Simulation summary

| Crystal | Symmetry | System | lab value | Method | Remark | Result |
|---|---|---|---|---|---|---|
| Ti3Al7 | C2/m | (11-2) surface | - | DFT-r2SCAN | - | E_vac − E_F 4.38 eV |
| RbCuGaAlS4 | C2/c | - | - | DFT-HSE06 | - | computed min. direct gap 2.93 eV |
| Hg2BeF4 | P2/c | - | - | DFT-r2SCAN | - | modulus of rigidity (G) 15 GPa; Young modulus 41 GPa |
| ordered Cd0.5Zn0.5S | R32 | - | - | the study of doping limits (r2SCAN+rVV10, against HSE06's band edges) | - | p-type dopability limit above the valence band edge -0.36 eV; n-type doping limit (E_CBM − E_F) -0.05 eV |
| columbium carbide (NbC) | P-6m2 | - | - | DFT-r2SCAN | - | largest local moment 0.28 μ_B; magnetisation μ_0M 0.29 T; abs((N_↑ − N_↓)/(N_↑ + N_↓)) at E_F 14 % |
| HfPt5Sn | P4/mmm | - | - | DFT (LDA) | - | formation enthalpy -0.82 eV atom⁻¹ |
| 2H-niobium(IV) selenide | P6_3/mmc | - | - | r2SCAN+rVV10 | - | barrier height for layer gliding 1.86 meV/Å²; barrier height for layer gliding (at the higher-barrier gap where there are two) 1.86 meV/Å² |
| KCa6V4O17 | C2/m | - | - | r2SCAN+U | - | volume 15.1 Å^3/atom |
| Sr3Cu3Mn2O4Se3 | Pm | - | - | DFT-r2SCAN | - | formation enthalpy -1.73 eV atom⁻¹ |
| Ag5V2O8 | P-4 | - | - | DFT-r2SCAN | - | volume 14.7 Å^3/atom |
| magnesium tetraboride (MgB4) | Pnma | - | - | first-order quasi-harmonic phonons in HSE06 (with r2SCAN's k-mesh correction) | - | proportion of the positive thermal expansion contribution cancelled by negative-Grüneisen phonons at 300 K in HSE06 0.00 %; lattice thermal expansion coefficient (1/a)(da/dT) at 300 K using HSE06 -5.9 ×10⁻⁶ K⁻¹; axial TEC (1/b)(db/dT) at 300 K from HSE06 4.9 ×10⁻⁶ K⁻¹; axial TEC (1/c)(dc/dT) at 300 K from HSE06 18.3 ×10⁻⁶ K⁻¹; lowest eigenvalue of the HSE06 thermal expansion tensor α_ij at T = 300 K -5.9 ×10⁻⁶ K⁻¹; highest linear CTE in any direction at 300 K from HSE06 18.3 ×10⁻⁶ K⁻¹ |
| Al8C3N4 | R-3m | non-spin-polarized | - | DFT-r2SCAN | - | formation enthalpy -0.91 eV atom⁻¹ |
| Mn4CoGe3 | P-31m | - | - | DFT-r2SCAN | - | density 7.45 g cm⁻³; signed distance to the hull of all other phases (positive above) 23 meV per atom; cohesive energy per atom 3.84 eV atom⁻¹; density of states at the Fermi level 0.35 per eV per atom |
| Na4Mg2Sn6B9N9Se10S6 | P-6m2 | - | - | r2SCAN+rVV10 | - | volume 19.1 Å^3/atom |
| BaNi5Ga3 | P4/mbm | (001) surface, no spin | - | DFT-r2SCAN | - | E_vac − E_F 1.36 eV |
| La3Ta3N8 | P2_1/c | - | - | DFT-HSE06 | - | computed min. direct gap 0.52 eV; computed SOC-corrected band gap 0.51 eV |
| SrAcAlTiO6 | F-43m | - | - | DFT-HSE06 | without LO-TO splitting | ω_max(Γ) 802 1/cm |
| Ta8N13 | C2/m | - | - | DFT-r2SCAN | - | formation enthalpy -1.26 eV atom⁻¹ |
| lithium gallium ditelluride (LiGaTe2) | P4_12_12 | - | - | r2SCAN+rVV10 | - | volume 30.7 Å^3/atom |
| Li8GeO6 | P6_3cm | - | volume 9.37 Å³/atom (diffraction) | DFT-r2SCAN | - | volume 9.2 Å^3/atom |
| LiBe2BO4 | I-42m | - | - | DFT-HSE06 | - | computed min. direct gap 8.72 eV; density 3.00 g cm⁻³; signed distance to the hull of all other phases (positive above) 36 meV per atom |
| Lu3Al3V2O12 | Ia-3d | - | - | DFT-r2SCAN | - | volume 11.0 Å^3/atom |
| Ti4Ni3Pd9 | P-6m2 | (10-10) surface, non-spin-polarized | - | DFT-r2SCAN | - | surface energy γ 1.99 J m-2 |
| BaLaBiBeS5 | P2_12_12_1 | - | - | DFT-HSE06 | - | computed min. direct gap 2.91 eV; computed SOC-corrected band gap 2.56 eV |
| LuSBr | Pmmn | - | - | DFT-HSE06 | - | computed energy gap 3.98 eV |
| TiSi2-type titanium digermanide | - | - | - | the RPA on formation and cohesion (on r2SCAN's orbitals) | - | RPA cohesive energy 4.49 eV atom⁻¹ |
| Li2CuGe | P6_3/mmc | - | - | rev-vdW-DF2 | - | density 4.04 g cm⁻³; signed distance to the hull of all other phases (positive above) 67 meV per atom; density of states at the Fermi level 0.52 per eV per atom |
| Mn3Rh4Pd2In2Sn | Pmmn | (001) surface | - | DFT-r2SCAN | - | surface energy γ 1.09 J m-2 |
| BeGa2SiN4 | Pc | - | - | DFT-r2SCAN | - | formation enthalpy -1.01 eV atom⁻¹ |
| LiGdHg16Be2Se20 | P-4 | (210) surface | - | r2SCAN+rVV10 | - | surface energy γ 0.36 J m-2 |
| Nb12InSnSi4C6 | P-6 | (21-30) surface | - | DFT-r2SCAN | - | surface energy γ 2.08 J m-2 |
| Er4WN4 | P4/nmm | - | - | DFT-r2SCAN | - | modulus of rigidity (G) 140 GPa; Young modulus 339 GPa |